First-principles data

Compound	Symmetry	System	Method	Volume [A^3/atom]	experiment
tetragonal Cs$_{2}$SbCl$_{6}$	P4/mmm, No. 123	-	r²SCAN	32.4	-
triclinic Tl$_{3}$PS$_{4}$	P-1, No. 2	spin polarization neglected	r2SCAN+rVV10	25.8	Tl3PS4 (Pnma): volume = 26.53 Å³/atom (diffraction)
cubic Ba$_{2}$LaSbO$_{6}$	Fm-3m, No. 225	-	HSE06	16.2	-
SrNi12B6	R-3m	-	PBE	10.4	volume = 10.42 Å³/atom (diffraction)
tetragonal ThNi$_{2}$Ge$_{2}$	I4/mmm, No. 139	-	r²SCAN	16.8	-
hexagonal Zr$_{3}$OsPt$_{2}$Sn$_{3}$	P-62m, No. 189	-	PBE	20.0	-
orthorhombic CeVB$_{4}$	Cmmm, No. 65	-	r²SCAN	10.5	-
olivine Mn$_{2}$GeS$_{4}$	-	-	r2SCAN+rVV10	19.9	volume = 20.55 Å³/atom (diffraction)
orthorhombic Sb$_{2}$O$_{3}$	Pnma, No. 62	-	r²SCAN	18.5	Sb2O3 (Fd-3m): volume = 17.10 Å³/atom (diffraction)
tetragonal Ti$_{4}$TcSi$_{3}$	I4/mcm, No. 140	-	r²SCAN	14.8	-
(C4H8O2)(Cl2)	C2/m	-	r2SCAN+D4	10.1	-
triclinic Si$_{5}$Te$_{8}$I$_{2}$Br$_{2}$	P1, No. 1	-	r2SCAN+D4	36.9	-
monoclinic LaThTaO$_{6}$	Cc, No. 9	-	r²SCAN	14.2	-
orthorhombic Lu$_{2}$MnPt$_{2}$	Immm, No. 71	-	PBEsol	19.2	-
tetragonal Rb$_{2}$MgI$_{4}$	I4/mmm, No. 139	-	r²SCAN	44.1	-
Zr3Cu4Si6	I4/mmm	-	r²SCAN	14.9	volume = 15.17 Å³/atom (diffraction)